formula  space group  theory  remark  result  experiment
CuZrSbO5  P1  r2SCAN+rVV10  the magnetic order is undecided  site magnetic moment (max.) 0.60 Bohr magnetons; saturation magnetization 0.00 T; magnitude of the spin polarization at the Fermi level 0.00 %  -
Co13Pt3  Imm2  r2SCAN  -  site magnetic moment (max.) 2.04 Bohr magnetons; saturation magnetization 1.58 T; magnitude of the spin polarization at the Fermi level 60 %; energy change from FM to the most stable non-FM ordering 65 meV per magnetic atom  -
KBa5Ni6O18  P-62m  r2SCAN  the magnetic order is undecided  site magnetic moment (max.) 0.07 Bohr magnetons; saturation magnetization 0.03 T; magnitude of the spin polarization at the Fermi level 69 %; energy change from FM to the most stable non-FM ordering 2 meV per magnetic atom  -
Fe8Ti3O16  P2/m  r2SCAN+U  the magnetic order is undecided  site magnetic moment (max.) 3.86 Bohr magnetons; saturation magnetization 0.76 T; energy change from FM to the most stable non-FM ordering -26 meV per magnetic atom  -
SrLa2MnO6  C2/c  r2SCAN+U  -  site magnetic moment (max.) 2.62 Bohr magnetons; saturation magnetization 0.00 T; energy change from FM to the most stable non-FM ordering -2 meV per magnetic atom  -
Sc3Si  Pnma  r2SCAN  the magnetic order is undecided  site magnetic moment (max.) 0.34 Bohr magnetons; saturation magnetization 0.00 T; magnitude of the spin polarization at the Fermi level 0.00 %; energy change from FM to the most stable non-FM ordering -3 meV per magnetic atom  -
niobium(II) oxide (NbO)  P4/m  r2SCAN  the magnetic order is undecided  site magnetic moment (max.) 0.10 Bohr magnetons; saturation magnetization 0.05 T; magnitude of the spin polarization at the Fermi level 7 %  -
CrTiMoO6  P-421m  r2SCAN+U  -  site magnetic moment (max.) 2.41 Bohr magnetons; saturation magnetization 0.00 T; energy change from FM to the most stable non-FM ordering -1 meV per magnetic atom  -
Fe2MoO6  P21/c  r2SCAN+U  -  site magnetic moment (max.) 3.86 Bohr magnetons; saturation magnetization 0.00 T; energy change from FM to the most stable non-FM ordering -190 meV per magnetic atom  -
GdNbSiN4  Pna21  r2SCAN  the magnetic order is undecided  site magnetic moment (max.) 6.87 Bohr magnetons; saturation magnetization 0.00 T; energy change from FM to the most stable non-FM ordering 0.0 meV per magnetic atom  -
Cu3FeRh4O9  P1  r2SCAN+U  the magnetic order is undecided  site magnetic moment (max.) 3.74 Bohr magnetons; saturation magnetization 0.29 T; energy change from FM to the most stable non-FM ordering 0.0 meV per magnetic atom  -
V2Mn2C3  Cmcm  r2SCAN  -  site magnetic moment (max.) 2.55 Bohr magnetons; saturation magnetization 0.91 T; magnitude of the spin polarization at the Fermi level 24 %; energy change from FM to the most stable non-FM ordering 9.3 meV per magnetic atom  -
MnPdPt  Pmmm  r2SCAN  -  site magnetic moment (max.) 4.07 Bohr magnetons; saturation magnetization 0.30 T; magnitude of the spin polarization at the Fermi level 3 %; energy change from FM to the most stable non-FM ordering -135.5 meV per magnetic atom  -
Mn4Ir2Pd4Si  P4/mmm  r2SCAN  -  site magnetic moment (max.) 3.92 Bohr magnetons; saturation magnetization 0.06 T; magnitude of the spin polarization at the Fermi level 11 %; energy change from FM to the most stable non-FM ordering -224.7 meV per magnetic atom  -
iron orthotantalate (FeTaO4)  P2/c  r2SCAN+U+rVV10  -  site magnetic moment (max.) 3.94 Bohr magnetons; saturation magnetization 0.00 T; energy change from FM to the most stable non-FM ordering -37 meV per magnetic atom  FeTaO4 (P42/mnm): ordered moment 2.96 μB (for Fe, 77 K)
GeIr2O6  P42/mnm  r2SCAN  -  site magnetic moment (max.) 0.19 Bohr magnetons; saturation magnetization 0.00 T; energy change from FM to the most stable non-FM ordering -9 meV per magnetic atom  -
Co3MoTeO8  P21212  r2SCAN+U+rVV10  -  site magnetic moment (max.) 2.57 Bohr magnetons; saturation magnetization 0.00 T; energy change from FM to the most stable non-FM ordering -40 meV per magnetic atom  -
NiAuO2(NO3)  Pbca  r2SCAN+rVV10  -  site magnetic moment (max.) 1.61 Bohr magnetons; saturation magnetization 0.00 T; energy change from FM to the most stable non-FM ordering -14 meV per magnetic atom  -
Ba3RuP3  C2/m  r2SCAN  the magnetic order is undecided  site magnetic moment (max.) 0.06 Bohr magnetons; saturation magnetization 0.01 T; magnitude of the spin polarization at the Fermi level 28 %  -
Sc2ZrRu  Fm-3m  r2SCAN  -  site magnetic moment (max.) 0.77 Bohr magnetons; saturation magnetization 0.27 T; magnitude of the spin polarization at the Fermi level 54 %; energy change from FM to the most stable non-FM ordering 67 meV per magnetic atom  -
Co4Sn5  P-1  r2SCAN  the magnetic order is undecided  site magnetic moment (max.) 1.94 Bohr magnetons; saturation magnetization 0.37 T; magnitude of the spin polarization at the Fermi level 49 %; energy change from FM to the most stable non-FM ordering 0.0 meV per magnetic atom  -
Ni2MnO2(BO3)  Pbam  r2SCAN+U  -  site magnetic moment (max.) 3.39 Bohr magnetons; saturation magnetization 0.00 T; energy change from FM to the most stable non-FM ordering -20 meV per magnetic atom  -
Ag2Ta2Se5  P21/c  r2SCAN+rVV10  -  site magnetic moment (max.) 0.33 Bohr magnetons; saturation magnetization 0.00 T; magnitude of the spin polarization at the Fermi level 0.00 %; energy change from FM to the most stable non-FM ordering -10 meV per magnetic atom  -
Ba3Fe2Sc2GePO5  I4mm  r2SCAN  -  site magnetic moment (max.) 2.72 Bohr magnetons; saturation magnetization 0.00 T; magnitude of the spin polarization at the Fermi level 0.00 %; energy change from FM to the most stable non-FM ordering -247 meV per magnetic atom  -
LiMn2Sn  I4/mmm  r2SCAN  -  site magnetic moment (max.) 4.04 Bohr magnetons; saturation magnetization 0.00 T; magnitude of the spin polarization at the Fermi level 0.00 %; energy change from FM to the most stable non-FM ordering -56.9 meV per magnetic atom  -
NaThFe4Si4  P4/mmm  r2SCAN  -  site magnetic moment (max.) 2.46 Bohr magnetons; saturation magnetization 0.67 T; magnitude of the spin polarization at the Fermi level 24 %; energy change from FM to the most stable non-FM ordering 4.1 meV per magnetic atom  -
Nb3Mn6GaGe2  Immm  r2SCAN  -  site magnetic moment (max.) 3.37 Bohr magnetons; saturation magnetization 1.08 T; magnitude of the spin polarization at the Fermi level 29 %; energy change from FM to the most stable non-FM ordering 110 meV per magnetic atom  -
iron monoxide (FeO)  C2/c  r2SCAN+U  -  site magnetic moment (max.) 3.40 Bohr magnetons; saturation magnetization 0.00 T; energy change from FM to the most stable non-FM ordering -53 meV per magnetic atom  FeO (Fm-3m): ordered moment 4.03 μB (for Fe, for the composition Fe₀.₉₉O, at 8 K, by neutron diffraction, on a powder)
K4FeTe3  P213  r2SCAN+rVV10  -  site magnetic moment (max.) 3.28 Bohr magnetons; saturation magnetization 0.00 T; energy change from FM to the most stable non-FM ordering -2 meV per magnetic atom  -
cubic thallium manganese trichloride  -  r2SCAN+U+rVV10  -  site magnetic moment (max.) 4.42 Bohr magnetons; saturation magnetization 0.00 T; energy change from FM to the most stable non-FM ordering -49 meV per magnetic atom  TlMnCl3 (phase not stated): ordered moment 4.7 μB (for Mn, 77 K)
Fe9Si3O16  R3m  r2SCAN  -  site magnetic moment (max.) 3.59 Bohr magnetons; saturation magnetization 1.17 T; energy change from FM to the most stable non-FM ordering -82 meV per magnetic atom  -
orthorhombic neodymium ferrite  -  r2SCAN+U  4f moments left out  site magnetic moment (max.) 3.93 Bohr magnetons; saturation magnetization 0.00 T; energy change from FM to the most stable non-FM ordering -228 meV per magnetic atom  ordered moment 4.57 μB (for Fe, 43 K, neutron powder diffraction), saturation magnetisation 0.0062 T (orthorhombically distorted perovskite)